Computed values

According to DFT (PBE), In4AlGaSb6 [P3m1] (-2.4% biaxial strain in the (0001) plane, other dimensions held) has a theoretical band gap of 0.00 eV. According to DFT (PBEsol), InGaAl2O6 [R3] (-1.5% uniaxial strain along [11-20]) has an energy relative to the unstrained cell of 2.202 meV/atom and a uniaxial stress, positive in tension of -4.601 GPa. At the PET-OMat-S (machine-learned potential) level, rutile MoO₂ shows a volume of 12.0 Å³ per atom. Experiment gives it a volume of 11.02 Å³/atom (diffraction). At the PET-MAD-S 1.6 (machine-learned potential) level, Ge3Si2C7 [Cm] (-1.2% biaxial strain in the (100) plane) shows a volume of 10.7 Å³ per atom.